First-principles data

tetragonal ZrPb<sub>3</sub>O<sub>5</sub> [I4/mcm] | DFT (PBEsol) | V/N: 16 Å3/atom
Tl4Ga4S3Se5 [P3m1], -2% biaxial strain in the (0001) plane | DFT-LDA | V/N: 24 Å3/atom
monoclinic Ag<sub>2</sub>Rb<sub>2</sub>SiGeO<sub>6</sub> [C2] | r2SCAN meta-GGA | V/N: 16 Å3/atom
ZrPtSe4 [P2/m] | PBE+D3(BJ) | V/N: 22 Å3/atom
cubic BST50 [Fm-3m], -2% (111) biaxial strain | CHGNet 0.3.0 (machine-learned potential) | V/N: 12 Å3/atom
tetragonal indium antimonide [P4/mmm] | MACE-MPA-0 (machine-learned potential) | V/N: 28 Å3/atom; vs measured: InSb (F-43m): volume 34.12 Å³/atom (diffraction)
Fe3Pt2Pd3Ag4 [P2/m] | PET-OMat-S (machine-learned potential) (remark: not the ground state) | V/N: 16 Å3/atom
γ-germanium nitride | r2SCAN meta-GGA | V/N: 10 Å3/atom